Computed values

compound; symmetry; case; method; remark; result; measured
orthorhombic TaZrGe2; Immm, orthorhombic; -; r²SCAN; doubtful: it includes the strain energy of another functional's geometry; energy of formation -0.4 eV per atom; -
Ba2ZrTiO6; Fm-3m; -; GLLB-SC; -; calculated smallest direct gap 4.745 eV; -
In3Al4P3As4; R3m; +0.8% uniaxial strain along [0001]; r²SCAN; -; calculated smallest direct gap 1.316 eV; -
LaTiNO2; Pmma; -; r²SCAN; -; mean electron mass 0.51 electron masses; -
BaSrHf2O6; P4/mmm; +0.75% biaxial strain in the (001) plane; PBEsol; -; "lattice constant a 4.152 Å; lattice constant c 8.214 Å; density 7.951 g/cm³; mean distance to the nearest neighbour 2.230 Å; shortest distance from Ba to its first shell of neighbours 2.936 Å; longest distance from Ba to its first shell of neighbours 2.952 Å"; -
cubic CoMo; Pm-3m, cubic; -; LDA; not the ground state; calculated band gap 0.0 eV; -
rhombohedral NiRuSi4; R-3m, rhombohedral; -; PBEsol; -; "density 5.416 g/cm³; mean distance to the nearest neighbour 2.352 Å; lattice constant a 3.862 Å; lattice constant c 19.38 Å; mean distance from the Ni site to its 8 nearest neighbours 2.354 Å"; -
Pb5S2Se3; C2/m; -; PBEsol; -; energy of formation -0.5 eV per atom; -
CaSrSn2Se6; Imm2; -; PBEsol; -; energy of formation -0.9 eV per atom; -
LaAlTa2O8; C2; -1% biaxial strain in the (100) plane; MACE-MPA-0 (machine-learned potential); -; "energy relative to the unstrained cell 1.916 meV/atom; mean in-plane stress, positive in tension -2.281 GPa"; -
monoclinic V2LiO4; P2/m, monoclinic; -; r²SCAN; doubtful: it includes the strain energy of another functional's geometry; energy of formation -2.6 eV per atom; -
trigonal Sn2AuCo; P-3m1, trigonal; -; PBEsol; -; "density of states within about 0.2 eV of the Fermi level 0.554 states/eV per atom; mean Fermi velocity 6.164 10⁵ m/s"; -
Ag5Pb2O6; P-31m; -1% biaxial strain in the (11-20) plane; PBE; -; strain normal to the (11-20) plane 1.278 %; -
PbSe; -; sheet; PW91; -; calculated smallest direct gap 1.260 eV; -
RbCu4S3; P4/mmm; +1.8% shear strain between [110] and [001]; PET-OMat-S (machine-learned potential); -; "energy relative to the unstrained cell 0.369 meV/atom; shear stress 0.354 GPa"; -
RbNaTa2O6; P4/mmm; -; SevenNet-l3i5+D3(BJ) (machine-learned potential); -; bulk modulus 192 GPa; -
Cu2C; Pnnm; -; r²SCAN; -; density of states within about 0.2 eV of the Fermi level 0.451 states/eV per atom; -
trigonal Sn5S2Se8; P-3m1, trigonal; -; LDA; doubtful: it includes the strain energy of another functional's geometry; energy of formation -0.4 eV per atom; -
SnO; -; freestanding sheet; PBEsol; doubtful: it relaxed to a cell whose proportions differ from the given one's by over 8%; calculated band gap 2.4 eV; -
Al2AsSb; P-4m2; +2% biaxial strain in the (001) plane; revPBE; -; mean electron mass 0.10 electron masses; -
orthorhombic Ga2In2P3Sb; Amm2, orthorhombic; -; MACE-MPA-0 (machine-learned potential); -; volume 26 Å³ per atom; -
M'-TaYO4; -; (001) in-plane biaxial strain of -2.25%, no out-of-plane cell relaxation; HSE06@PBE; -; calculated band gap 6.0 eV; TaYO4 (P2/c): optical gap 5.1 eV (at an unstated temperature, from absorption and luminescence, on a powder)
trigonal Sn4S3Se4Te; P3m1, trigonal; -; r²SCAN; doubtful: it includes the strain energy of another functional's geometry; energy of formation -0.1 eV per atom; -
SnGeSi2O8; Cmm2; -; SevenNet-0+D3(BJ) (machine-learned potential); -; bulk modulus 231 GPa; -
Ga2Al2N3As; Cm; -; PET-MAD-S 1.6 (machine-learned potential); -; volume 13 Å³ per atom; -
β-quartz SiO2; -; uniaxial ε_[11-20] = +2%, ε⊥ = 0; non-SCC DFTB (tight binding); -; "energy relative to the unstrained cell 3.361 meV/atom; uniaxial stress, positive in tension 4.137 GPa"; -
L12 SnPd3; -; -; PBE; without LO-TO splitting; top optical phonon 190 cm⁻¹; -
cubic TlAgHfMg; F-43m, cubic; -; r²SCAN; without LO-TO splitting; top optical phonon 206 cm⁻¹; -
tetragonal Nb2BaSrO6; P4/mmm, tetragonal; -; PBEsol; -; volume 13 Å³ per atom; -
Ge4S2SeTe; Pm; +1% biaxial strain in the (001) plane; LDA; doubtful; energy relative to the unstrained cell 1.495 meV/atom; -
rhombohedral TaBiBa2O6; R-3, rhombohedral; under uniaxial strain of -1% in the [1-100] direction; MACE-MPA-0 (machine-learned potential); doubtful: the cells may differ in a second way, such as a distortion that only some of them made, so their differences needn't come from the stated change; volume 16 Å³ per atom; -
rhombohedral Sn3CdS4; R-3m, rhombohedral; -; PET-MAD-S 1.6 (machine-learned potential); -; "elastic constant C44 31.33 GPa; Poisson's ratio (Hill average) 0.331; longitudinal speed of sound in a polycrystal 4.163 km/s; transverse speed of sound in a polycrystal 2.094 km/s; elastic Debye temperature 244.0 K"; -